r²SCAN predicts that La2YIn3Se6 (space group C2/m) has a hole mass (harmonic mean over directions) of 0.280 m_e, a shear modulus (Hill average) of 20.04 GPa, a Young's modulus (Hill average) of 51.09 GPa, an energy of mixing from YInSe2 and LaInSe2 in the R-3m structure of 3.908 meV/atom, a Poisson's ratio (Hill average) of 0.275 and a longitudinal speed of sound in a polycrystal of 3.480 km/s.
HISS gives the (010) face of Lu$_{2}$S$_{2}$Te (space group Immm) (5.2 Å film) a computed band gap of 3.7 eV.
rev-vdW-DF2 predicts that Pt$_{2}$Se$_{6}$Sn (space group P-31m) (remark: doubtful) has a mean electron effective mass of 0.56 m_e.
GGA-PBEsol gives the (100) face of Gd$_{2}$Te$_{3}$ (space group Pnma) (11.9 Å film) a surface energy of 0.5 J/m2.
mTASK gives ZrCl (space group P-3m1) a density of states within about 0.2 eV of the Fermi level of 0.506 states/eV per atom and a mean Fermi velocity of 2.599 10⁵ m/s.
r²SCAN predicts that the Ge$_{\mathrm{Al}}$ defect in Al$_{2}$CaCu$_{2}$ (space group I4/mmm) (1 in 10) has a substitution energy of -0.1 eV.
MACE-MPA-0 (machine-learned potential) predicts that Cs$_{4}$Pd$_{2}$Se$_{3}$Te (space group Pm) (remark: doubtful: the cell and its end members may not have kept one structure) has an energy of mixing from Cs2PdTe2 and Cs2PdSe2 in the Pbam structure of 5.574 meV/atom.
HSE06+D3(BJ) predicts that TiSn4S7Se3 (space group P3m1) has a computed widest gap near the Fermi level of 0.991 eV and a computed gap between filled and empty levels of 0.991 eV.
r²SCAN+rVV10 predicts that the In$_{\mathrm{Sb}}$ defect (site 2 of 2) in GeSb$_{2}$Te$_{4}$ (space group R3m) (1 in 8) has a substitution energy of -0.7 eV.
GAM gives FeNb$_{3}$Ni (space group Fmmm) (remark: doubtful: it includes the strain energy of another functional's geometry) a formation energy of 0.3 eV/atom.
r²SCAN gives the neutral V$_{\mathrm{H}}$ defect (12-fold site) in ClEu$_{2}$H$_{3}$ (space group P-3m1) (24-atom cell) a net spin moment of the cell of 56.94 μB and a largest spin moment on one atom of 6.778 μB.
GGA-PBEsol gives the (110) face of CHfN$_{2}$Nb$_{2}$ (space group I4mm) (8.9 Å film) a work function of 3.0 eV.
HISS predicts that the (11-20) face of InSe$_{2}$V (space group P-6m2) (9.8 Å film) has a work function of 4.9 eV.
r²SCAN predicts that the (10-10) face of Al$_{2}$Ir$_{3}$Mn (space group P-3m1) (11.0 Å film) has a work function of 4.7 eV.
r²SCAN gives Na substituting for Ca (4-fold site) in Ca5Ga3 (space group Fmmm) (1 in 20) a lattice constant a of 11.19 Å, a lattice constant b of 11.21 Å, a lattice constant c of 14.85 Å, a mean distance from the doped site to its 4 nearest neighbours of 3.268 Å and a change in volume per atom of -0.109 %.
HSE06+D3 gives F$_{2}$OPt (space group Pca2$_{1}$) a computed band gap of 2.4 eV.
r²SCAN predicts that Cu$_{2}$Pt$_{7}$ (space group P-31m) has a lattice constant a of 4.740 Å and a lattice constant c of 6.741 Å.
vdW-DF-C09 gives AgAl$_{2}$SiSr (space group Imm2) a density of states within about 0.2 eV of the Fermi level of 0.221 states/eV per atom.
r²SCAN gives the (101) surface of CdS (space group P42/mnm) (10.7 Å film) an ionization energy of 6.3 eV. As measured, CdS (P63mc) has an ionisation energy of 7.21 eV.
r²SCAN gives the K$_{\mathrm{Hf}}$ defect in HfNi$_{2}$Si$_{2}$ (space group I4/mmm) (1 in 5) a density of states within about 0.4 eV of the Fermi level of 0.560 states/eV per atom.
r²SCAN gives the Pd$_{\mathrm{Ge}}$ defect in chalcopyrite GeMgP$_{2}$ (1 in 10) a lattice constant a of 5.798 Å, a lattice constant c of 10.47 Å, a mean distance from the doped site to its 4 nearest neighbours of 2.320 Å and a change in volume per atom of -0.281 %.
rev-vdW-DF2 gives the (100) face of B$_{2}$CIr$_{2}$La (space group I4/mmm) (7.7 Å film) a density of states within about 0.2 eV of the Fermi level of 0.463 states/eV per atom.
HSEsol predicts that the (001) face of layered perovskite O$_{4}$Sr$_{2}$Ti (18.8 Å film) has a computed band gap of 3.5 eV. In the lab, bulk O4Sr2Ti (I4/mmm) shows a band gap of 3.25 eV (powder, photoelectrochemical photocurrent spectrum).
Stillinger-Weber (force field) predicts that Cd$_{4}$Hg$_{4}$S$_{5}$Se$_{2}$Te (space group Cm) has a transverse speed of sound in a polycrystal of 2.048 km/s and an elastic Debye temperature of 227.7 K.
HISS gives the (110) surface of Pd2InAl (space group P4/mmm) (8.6 Å film) a density of states within about 0.2 eV of the Fermi level of 0.287 states/eV per atom.
EV93 predicts that the (001) face of F$_{6}$LiP (space group Fm-3m) (14.6 Å film) has a computed smallest direct gap of 7.566 eV.
HSE predicts that the (11-20) face of Al$_{3}$HfPd$_{4}$ (space group R-3m) (4.4 Å film) has a work function of 4.5 eV.
r²SCAN+D3(BJ)-ATM gives the neutral V$_{\mathrm{Cs}}$ defect (next to 2 H) in Cs$_{4}$HITe (space group I4mm) (35-atom cell) a net spin moment of the cell of 1 μB and a largest spin moment on one atom of 0.174 μB.
HSE predicts that the neutral V$_{\mathrm{Hf}}$ defect (7-fold site) in BHf$_{2}$N (space group Cmcm) (32-atom cell, from the pure elements) (remark: doubtful: it includes the strain energy of another functional's geometry) has a formation energy of 4.4 eV.
rVV10 gives a sheet of BrCoTe (space group Pmmn) (1 layer) a formation energy of -0.3 eV/atom.
r²SCAN predicts that the neutral V$_{\mathrm{Ag}}$ defect in AgRh$_{2}$Sc$_{3}$ (space group P4/mmm) (24-atom cell) has a density of states within about 0.4 eV of the Fermi level of 0.621 states/eV per atom.
r²SCAN+rVV10 predicts that the (001) face of AuO (space group C2/c) (10.2 Å film) has a density of states within about 0.2 eV of the Fermi level of 0.700 states/eV per atom.